Computed values

[r2SCAN meta-GGA] BaSiN2 (No. 64), temperature: 300: lattice thermal conductivity along c at 300 K by the Boltzmann equation in r2SCAN = 9.39 W/(m K)
[r2SCAN+rVV10] AgAl3Sb2Te2 (No. 115), temperature: 300: lattice thermal conductivity along c at 300 K by the Boltzmann equation in r2SCAN = 1.33 W/(m K)
[r2SCAN meta-GGA] ordered Ge0.75Si0.25 (No. 115), temperature: 300: lattice thermal conductivity along c at 300 K by the Boltzmann equation in r2SCAN = 48.98 W/(m K), rise in the lattice thermal conductivity in r2SCAN at 300 K with one isotope of each element = 16.7 %
[r2SCAN meta-GGA] SmRh3O6 (C2/m), temperature: 300: lattice thermal conductivity along c at 300 K by the Boltzmann equation in r2SCAN = 9.26 W/(m K), rise in the lattice thermal conductivity in r2SCAN at 300 K with one isotope of each element = 1.5 %
[r2SCAN meta-GGA] ZnGaON (No. 160), temperature: 300, grain: 20: lattice thermal conductivity along c at 300 K by the Boltzmann equation in r2SCAN = 55.67 W/(m K)
[r2SCAN meta-GGA] CuBe3AlO5 (No. 160), temperature: 300: lattice thermal conductivity along c at 300 K by the Boltzmann equation in r2SCAN = 31.49 W/(m K)
[r2SCAN meta-GGA] LiMgAlF6 (P321), temperature: 300: lattice thermal conductivity along c at 300 K by the Boltzmann equation in r2SCAN = 5.92 W/(m K)
[r2SCAN meta-GGA] CuAu2TaTe4 (No. 111), temperature: 300: lattice thermal conductivity along c at 300 K by the Boltzmann equation in r2SCAN = 2.32 W/(m K)
[r2SCAN meta-GGA] CsIO3 (No. 160), temperature: 300: lattice thermal conductivity along c at 300 K by the Boltzmann equation in r2SCAN = 0.97 W/(m K)
[r2SCAN+rVV10] Mg3HgPo4 (I-42m), temperature: 300: lattice thermal conductivity along c at 300 K by the Boltzmann equation in r2SCAN = 0.65 W/(m K)
[r2SCAN meta-GGA] spinel Mg2GeO4, temperature: 300: lattice thermal conductivity along c at 300 K by the Boltzmann equation in r2SCAN = 34.52 W/(m K), rise in the lattice thermal conductivity in r2SCAN at 300 K with one isotope of each element = 4.4 %
[r2SCAN meta-GGA] Be4Pd2Se5S (P-4m2), temperature: 300: lattice thermal conductivity along c at 300 K by the Boltzmann equation in r2SCAN = 7.60 W/(m K)
[r2SCAN meta-GGA] ordered Hg0.5Cd0.5Te (No. 160): lattice thermal conductivity along c at 300 K by the Boltzmann equation in r2SCAN = 1.25 W/(m K)
[r2SCAN meta-GGA] AgGa2Si2As5 (No. 5), temperature: 300, grain: 50: lattice thermal conductivity along c at 300 K by the Boltzmann equation in r2SCAN = 8.36 W/(m K), share of the lattice thermal conductivity in r2SCAN at 300 K that is left in grains of 50 nm = 29 %
[r2SCAN+rVV10] Bi2TeS2 (No. 160), temperature: 300: lattice thermal conductivity along c at 300 K by the Boltzmann equation in r2SCAN = 0.88 W/(m K)
[r2SCAN meta-GGA] Zn3BeSe4 (No. 121), temperature: 300: lattice thermal conductivity along c at 300 K by the Boltzmann equation in r2SCAN = 14.63 W/(m K), rise in the lattice thermal conductivity in r2SCAN at 300 K with one isotope of each element = 6.8 %
[r2SCAN meta-GGA] LaLu(BO3)2 (No. 2), temperature: 300: lattice thermal conductivity along c at 300 K by the Boltzmann equation in r2SCAN = 1.20 W/(m K)
[r2SCAN meta-GGA] CuHg2AlTe4 (No. 121), temperature: 300: lattice thermal conductivity along c at 300 K by the Boltzmann equation in r2SCAN = 1.02 W/(m K)
[r2SCAN meta-GGA] MgGeTeO6 (No. 102), temperature: 300, grain: 20: lattice thermal conductivity along c at 300 K by the Boltzmann equation in r2SCAN = 26.16 W/(m K)
[r2SCAN meta-GGA] Cs8ZnIn10 (No. 126), temperature: 300: lattice thermal conductivity along c at 300 K by the Boltzmann equation in r2SCAN = 0.23 W/(m K)
[r2SCAN+rVV10] 2H-WSeS (No. 186), temperature: 300: lattice thermal conductivity along c at 300 K by the Boltzmann equation in r2SCAN = 3.24 W/(m K), rise in the lattice thermal conductivity in r2SCAN with dispersion forces at 300 K with one isotope of each element = 7.8 %
[r2SCAN+rVV10] Pd5P8S2 (No. 14), temperature: 300: lattice thermal conductivity along c at 300 K by the Boltzmann equation in r2SCAN = 31.62 W/(m K)
[r2SCAN+rVV10] InSiTe3 (No. 148), temperature: 300: lattice thermal conductivity along c at 300 K by the Boltzmann equation in r2SCAN = 0.83 W/(m K) [experiment: InSiTe3 (P-3): thermal conductivity = 0.75 W/(m K) (polycrystal, 95% dense, 295 K, laser flash)]
[r2SCAN meta-GGA] Al4Si4C7 (No. 166), temperature: 300: lattice thermal conductivity along c at 300 K by the Boltzmann equation in r2SCAN = 44.17 W/(m K)